DFT results

PBE+D3(BJ) gives a 2D sheet of SnTiS2Se2 [Pm] (layer count 2) a cleavage energy of 0.4 J/m^2.
WC gives the (110) facet of zinc-blende HgSe (8.8 Å slab) (remark: doubtful: it includes the strain energy of another functional's geometry) a surface energy of 0.2 J/m^2.
LDA predicts that Tl2CO [P3m1] has a DOS near E_F (about ±0.2 eV) of 0.231 states/eV per atom.
SevenNet-0 (machine-learned potential) predicts that SnTaBa2O6 [Fm-3m] has a volume of 15 A^3/atom.
HSE06@PBE predicts that the (010) facet of MgSiSb2 [Pna21] (4.5 Å slab) has an ionisation energy of 5.4 eV.
r²SCAN predicts that In5N2P3 [R3m] has a volume of 21 A^3/atom.
SevenNet-l3i5 (machine-learned potential) predicts that the (100) surface of GeSiN2O [P21] (14.4 Å film) has a surface energy of 1.7 J/m^2.
HSE06@PBE predicts that the (11-20) facet of GaInS3 [R3c] (12.7 Å slab) has an ionisation energy of 7.3 eV.
vdW-DF-cx gives the (001) surface of rock-salt LuBi [Fm-3m] (12.3 Å film) a surface energy of 0.7 J/m^2.
Stillinger-Weber (force field) predicts that ordered Cd0.8Hg0.2Te0.4Se0.6 [Cm] has a polycrystalline shear modulus in the Voigt-Reuss-Hill approximation of 23.49 GPa, a Hill-averaged Young's modulus of 60.65 GPa, a highest zone-center phonon frequency of the computed cell of 242.4 cm⁻¹, a mixing enthalpy with respect to Imm2 Cd4HgTe5 and Imm2 Cd4HgSe5 of 15.94 meV per atom, a Poisson's ratio (Hill) of 0.291 and a longitudinal wave velocity of the polycrystalline aggregate of 3.557 km s⁻¹.
PW91 gives ordered Hf0.5Ti0.5O2 [I-4m2] (remark: doubtful: it includes the strain energy of another functional's geometry) a heat of formation of -3.4 eV per atom. Experimentally, HfTiO4 (orthorhombic alpha-PbO2 type, disordered, Pbcn) has a formation enthalpy of -2034 kJ/mol (powder, 298 K, oxide-melt solution calorimetry with tabulated oxide enthalpies).
PBE gives a C-for-N substitution (C_{N}) in AlBN2 [P-4m2] (substitution level 1/16) a total magnetic moment per cell of 1 μ_B and a maximum site-projected spin moment of 0.625 μ_B.
LAK gives Li12Cl9I2Br [C2/m] a CBM effective mass of 0.47 m_0.
PBE gives the (010) facet of ordered Zr0.25Ti0.75N [C2/m] (4.6 Å slab) an average nearest-neighbor distance ⟨d_NN⟩ of 2.050 Å, a slab thickness d between the centres of the outermost atoms of 3.009 Å and a shortest nearest-neighbor distance of 2.000 Å.
r²SCAN predicts that W2RuZr3Si3 [Amm2] has a DOS near E_F (about ±0.2 eV) of 0.497 states/eV per atom.
PBE gives a Ge-for-Al substitution (Ge_{Al}) (site 2 of 3) in Al2O3 [R-3] (dopant: Ge, 25%) a unit-cell edge length a of 4.920 Å, a unit-cell edge length c of 14.99 Å, a mean dopant–neighbour distance over the 6 closest atoms of 2.156 Å and a change in cell volume per atom of 13.75 %.
rev-vdW-DF2 gives a 2D sheet of 3R graphite (C) (layer count 2) an average nearest-neighbor distance ⟨d_NN⟩ of 1.423 Å, a thickness excluding van der Waals radii of 3.368 Å and a mean interlayer d-spacing of 3.368 Å.
r2SCAN+rVV10 gives a Bi-for-Mn substitution (Bi_{Mn}) in H2MnO2 [C2/m] (substitution level 1/6) (remark: doubtful) a calculated largest gap near E_F of 0.606 eV.
HSE06@PBE predicts that the (001) surface of stishovite (SiO2) [P42/mnm] (8.1 Å film) has an ionisation energy of 8.2 eV. In experiments on SiO2 (amorphous), the ionisation energy is 9.4 eV.
PBE gives LaY3P4 [I4/mmm] a unit-cell edge length a of 5.777 Å, a unit-cell edge length c of 11.52 Å, a density of 4.573 g cm⁻³, an average nearest-neighbor distance ⟨d_NN⟩ of 2.858 Å and a shortest nearest-neighbor distance of 2.819 Å.
SevenNet-l3i5 (machine-learned potential) gives Sn2CGe [P3m1] a volume of 23 A^3/atom.
rev-vdW-DF2 predicts that a sheet of WMoS2Se2 [Pm] (1 layer) (remark: doubtful) has an ionisation energy of 6.1 eV.
PBE predicts that ordered TaAs0.5P0.5 [Imm2] has a polycrystalline shear modulus in the Voigt-Reuss-Hill approximation of 106.2 GPa and a Hill-averaged Young's modulus of 268.6 GPa.
PBE gives a neutral B-on-As antisite (site 2 of 3) in GaB3As3Sb [Pmm2] (32-atom cell, from the pure elements) (remark: doubtful: it includes the strain energy of another functional's geometry) a formation energy E_f of 0.5 eV.